Computed values

- Zr3Ru2Fe in No. 123, 12 GPa: DFT-PBEsol density of states within about 0.2 eV of the Fermi energy 0.378 states/eV per atom, spin polarisation of the electronic states near the Fermi level 18.68 %, highest spin magnetic moment among all atomic sites 0.451 μ_B
- HfMoNb in No. 107: DFT-HSE06 density of states within about 0.2 eV of the Fermi energy 0.929 states/eV per atom, avg. Fermi velocity v_F 4.742 10⁵ m/s
- Rh8Cu in No. 139: vdW-DF2 density of states within about 0.2 eV of the Fermi energy 2.074 states/eV per atom
- Ti2GaN MAX phase, uniaxial strain ε = +1.5% along [0001]: DFT (LDA) density of states within about 0.2 eV of the Fermi energy 0.416 states/eV per atom
- VSnS2Se2 in No. 164, same cell size and shape as NbSnS2Se2: r2SCAN+rVV10 density of states within about 0.2 eV of the Fermi energy 0.290 states/eV per atom, spin polarisation of the electronic states near the Fermi level 84.99 %, highest spin magnetic moment among all atomic sites 1.398 μ_B
- Fe5Pt4Ni in P4/mmm: DFT-PBEsol density of states within about 0.2 eV of the Fermi energy 0.689 states/eV per atom, spin polarisation of the electronic states near the Fermi level -40.51 %, G_VRH 109.9 GPa, E_Hill 284.1 GPa, second-order elastic constant C11 452.1 GPa, second-order elastic constant C12 86.18 GPa
- Zr2Ta3NbN2 in No. 99, +1.6% biaxial strain parallel to (001), zero out-of-plane strain: N12 density of states within about 0.2 eV of the Fermi energy 0.653 states/eV per atom
- SrRhHgGa2 in No. 123, same cell size and shape as SrCoHgGa2: WC density of states within about 0.2 eV of the Fermi energy 0.491 states/eV per atom
- Zr6AgZn in No. 200: DFT-PBEsol density of states within about 0.2 eV of the Fermi energy 1.114 states/eV per atom
- Ir3Se2Te4 in No. 12, uniaxial strain ε = +1.5% along [100]: DFT-HSE06 density of states within about 0.2 eV of the Fermi energy 0.147 states/eV per atom
- CaScZn2Ge2 in No. 164, same cell size and shape as CaScCu2Ge2: DFT (LDA) density of states within about 0.2 eV of the Fermi energy 0.369 states/eV per atom
- WNi3 in No. 194, +3.6% biaxial strain parallel to (11-20), zero out-of-plane strain: v2-sregTM density of states within about 0.2 eV of the Fermi energy 0.930 states/eV per atom
- Cu4In2Sn in R-3m, at 6 GPa: DFT-r2SCAN density of states within about 0.2 eV of the Fermi energy 0.318 states/eV per atom
- Fe3Al4 in No. 139: DFT-r2SCAN density of states within about 0.2 eV of the Fermi energy 0.582 states/eV per atom, spin polarisation of the electronic states near the Fermi level -39.13 %, highest spin magnetic moment among all atomic sites 2.463 μ_B
- Ca2Rh3Zn in R-3m: DFT-r2SCAN density of states within about 0.2 eV of the Fermi energy 0.768 states/eV per atom
- ThCr2Si2-type BaPd2As2 in No. 139, 1.5 GPa: DFT-HSE06 density of states within about 0.2 eV of the Fermi energy 0.351 states/eV per atom
- Sn2N2Se in No. 194: SCAN density of states within about 0.2 eV of the Fermi energy 0.118 states/eV per atom
- Rh2Pt2Cu3 in No. 12, same cell size and shape as Co2Pt2Cu3: vdW-DF density of states within about 0.2 eV of the Fermi energy 0.995 states/eV per atom
- AgCu2I4 in No. 111, +2% biaxial strain parallel to (110), zero out-of-plane strain: DFT-PBEsol density of states within about 0.2 eV of the Fermi energy 0.764 states/eV per atom, strain-induced change in total energy 3.889 meV per atom, mean in-plane normal stress in the tension-positive convention 0.969 GPa
- LaIrAl6 in No. 123: DFT-PBEsol density of states within about 0.2 eV of the Fermi energy 0.353 states/eV per atom
- Fe3Sn2 in R-3m, at 6 GPa: DFT-r2SCAN density of states within about 0.2 eV of the Fermi energy 0.443 states/eV per atom, spin polarisation of the electronic states near the Fermi level -11.99 %, highest spin magnetic moment among all atomic sites 2.383 μ_B; vs observed: Fe3Sn2 (R-3m) at ambient pressure: ordered moment 2.1 μB (single crystal, for Fe, 5 K, saturation magnetization per Fe)
- Ni3AgIn4 in No. 229, sheared by +2.25% between the [001] and [110] axes: DFT-r2SCAN density of states within about 0.2 eV of the Fermi energy 0.361 states/eV per atom, strain-induced change in total energy 1.182 meV per atom, τ_shear 1.136 GPa
- ScSbRu2O6 in No. 12: DFT-PBEsol density of states within about 0.2 eV of the Fermi energy 0.551 states/eV per atom
- Cu6Al in No. 148: MS-PBEl density of states within about 0.2 eV of the Fermi energy 0.305 states/eV per atom
- UCo2Ni2Sn in No. 44, (100) biaxial strain, ε = +3.6%: DFT-HSE06 (remark: doubtful: the average over energy may be far from the value at the Fermi level itself, and can even change the other way) density of states within about 0.2 eV of the Fermi energy 0.635 states/eV per atom
- Ni3Sn4 in No. 12: DFT-HSE06 (remark: doubtful: the average over energy may be far from the value at the Fermi level itself, and can even change the other way) density of states within about 0.2 eV of the Fermi energy 0.309 states/eV per atom
- LuGa2Al2 in No. 139, (001) biaxial strain, ε = -1%: WC (remark: doubtful) density of states within about 0.2 eV of the Fermi energy 0.365 states/eV per atom
- Al3Cu4 in I4/mmm: PBEsol+SOC density of states within about 0.2 eV of the Fermi energy 0.197 states/eV per atom
- Ti4RhCo3 in No. 123, same cell size and shape as Sc4RhCo3: PBEsol+SOC density of states within about 0.2 eV of the Fermi energy 1.155 states/eV per atom, highest spin magnetic moment among all atomic sites 1.185 μ_B, magnitude of the largest atomic orbital magnetic moment 0.054 μ_B
- PuSn3 in No. 221: DFT (LDA) (remark: not the ground state) density of states within about 0.2 eV of the Fermi energy 1.844 states/eV per atom, avg. Fermi velocity v_F 1.806 10⁵ m/s, spin polarisation of the electronic states near the Fermi level 71.64 %, highest spin magnetic moment among all atomic sites 5.007 μ_B
- W5Nb in No. 123: DFT-HSE06 density of states within about 0.2 eV of the Fermi energy 0.285 states/eV per atom
- Sc2PdGa2 in Amm2: AM05 density of states within about 0.2 eV of the Fermi energy 0.685 states/eV per atom